DFT results

When Mn2TiS4 (Cm) is calculated with PBEsol, the computed energy band gap is 0.00 eV.

We ran rMS-RPBEl on ordered VS0.8Se1.2 (#156) (-1.2% [1-100] uniaxial strain) and found that its computed energy band gap is 0.00 eV.

We ran PBEsol on MgCoIrSn (#216) and found that its computed energy band gap is 0.00 eV.

When Fe7Pd2 (#164) (fixed Fe7Co2 cell) is calculated with LDA, the computed energy band gap is 0.00 eV.

We ran AM05 on B2 CoGa (#221) (ε_biax = -1.5% in the (111) plane) and found that its computed energy band gap is 0.00 eV.

We ran mBJ on BaSc2Se4O12 (#2) and found that its computed energy band gap is 5.12 eV.

We ran PBEsol+DMFT on Pt5Ni2 (#139) (uniaxial [110] strain of +1.5%, laterally clamped) and found that its computed energy band gap is 0.00 eV.

In the lab, Cu2ZnGeSe4 (I-4) shows a band gap of 1.38 eV (powder, diffuse reflectance). We ran HSE06 on Cu2ZnGeSe4 (I-4) and found that its computed energy band gap is 1.19 eV.

Measurements on unstrained Mo5Si3 (I4/mcm) find a band gap of 0 eV (metallic, no gap). We ran MGGAC on tetragonal Mo5Si3 (+1.5% [110] uniaxial strain) and found that its computed energy band gap is 0.00 eV.

When unstrained PtSn (B8_1, P63/mmc) is measured, the band gap is 0 eV (a metal, no gap). When NiAs-type PtSn (P63/mmc) (+2.4% shear strain between [11-20] and [1-100]) is calculated with MS-PBEl, the computed energy band gap is 0.00 eV.

When Sn2SSe3 (C2/m) (C2/m order with 39% unlike pairs) is calculated with r²SCAN0, the computed energy band gap is 3.28 eV.

We ran HSE06 on In2ZrCl6 (#164) (fixed In2TiCl6 cell) and found that its computed energy band gap is 3.37 eV.

We ran rev-vdW-DF2 on Ge2ZnO3 (P21/m) (on the lattice of Sn2ZnO3) and found that its computed energy band gap is 1.51 eV.

When ordered Hg0.75Zn0.25Se0.5Te0.5 (#160) is calculated with SCAN0, the computed energy band gap is 0.52 eV.

We ran LDA on CdGeO3 (#167) and found that its computed energy band gap is 1.08 eV.

We ran HSE06+D3(BJ) on C48H26N20 (P-1) (at 1.5 GPa) (remark: doubtful: the gap is so narrow that the bands may be crossed or inverted) and found that its computed energy band gap is 0.11 eV.

We ran PBEsol on In2GaP2As (Cm) and found that its computed energy band gap is 0.38 eV.

When Ca2CoAlO6 (#12) is calculated with LDA+SOC, the computed energy band gap is 0.00 eV.

When La2Au6In (Fm-3m) is calculated with HSE06, the computed energy band gap is 0.00 eV.

We ran vdW-DF3-opt2 on ordered MgS0.5Te0.5 (#26) and found that its computed energy band gap is 2.03 eV.

We ran HSE06 on MoNi2Si2 (I4/mmm) and found that its computed energy band gap is 0.00 eV.

When Zr2MnZn (#123) (external pressure of 7.5 GPa) is calculated with PBEsol, the computed energy band gap is 0.00 eV.

When CrRuP (#62) (external pressure of 7.5 GPa) is calculated with PBEsol+DMFT, the computed energy band gap is 0.00 eV.

When MgCdGe (#216) (uniaxial [111] strain of +2.25%, laterally clamped) is calculated with HSE06, the computed energy band gap is 0.00 eV.

We ran r²SCAN-L on V2Au (#12) and found that its computed energy band gap is 0.00 eV.

When HNiOCl (#8) (collinear up-up-down state) is calculated with HSE06, the computed energy band gap is 4.61 eV.

We ran AM05 on LiTlTe2 (#122) and found that its computed energy band gap is 0.81 eV.

We ran r²SCAN0 on AgCuIn2Te4 (#82) and found that its computed energy band gap is 1.73 eV.

We ran HSE06 on CuAlSiTe4 (#82) and found that its computed energy band gap is 1.79 eV.

When C4H2N10O7 (#7) (external pressure of 6 GPa) is calculated with r²SCAN+D3(BJ), the computed energy band gap is 2.28 eV.

We ran LDA on Mg3TeSe2 (#71) and found that its computed energy band gap is 0.72 eV.

When Sc4ZnCuGa2 (#123) is calculated with PBEsol, the computed energy band gap is 0.00 eV.